## O3-NaScO₂
GGA-PBEsol results
remark: doubtful
hole effective mass mh* harmonically averaged over directions: 0.965 m0

## MgZnO₂ (No. 12)
r²SCAN results
distance from zinc to the closest atom in its first coordination shell: 2.114 Å
distance from zinc to the furthest atom in its first coordination sphere: 2.134 Å

## BaSrNb₂O₆ (No. 123)
LDA results
N(E) within ~0.2 eV of EF: 0.254 states/eV per atom

## t-zirconium(IV) oxide, +3% shear strain between [001] and [100]
rigid-ion Morse (force field) results
remark: doubtful: this method may have relaxed the cell to another structure than the given one; without LO-TO splitting
highest phonon wavenumber at q = 0 (without LO–TO splitting): 914 cm⁻¹
experimental value: unstrained ZrO2 (tetragonal, P42/nmc): highest zone-centre phonon = 648 cm⁻¹ (powder, Raman spectroscopy)

## SrMnZnF₆ (No. 163)
r²SCAN results
magnetic moment: 0.56 μB per atom

## In₂AuSb₃ (No. 164)
GGA-PBE results
N(E) within ~0.2 eV of EF: 0.561 states/eV per atom

## KHgAs₃O₆ (No. 146)
GGA-PBEsol results
remark: without LO-TO splitting
highest phonon wavenumber at q = 0 (without LO–TO splitting): 812 cm⁻¹

## K2TaSbO6 (Fm-3m)
MACE-MPA-0 (machine-learned potential) results
B0: 151 GPa